DFT results

crystal, symmetry, method, result, expt.
CoPd, No. 164, DFT-PBEsol, mean density of states in a window of roughly ±0.2 eV centred on E_F 1.170 states/eV per atom; electron spin polarization in an energy window around E_F -55.02 %; highest spin moment of any atom 1.891 μB, "CoPd (alloy, Fm-3m): ordered moment 2 μB (for Co, neutron diffuse scattering)"
CrZn₄, No. 87, DFT-PBEsol, "speed of sound (shear waves, polycrystal) 2.131 km/s; θ_D from the mean sound velocity 296.8 K", -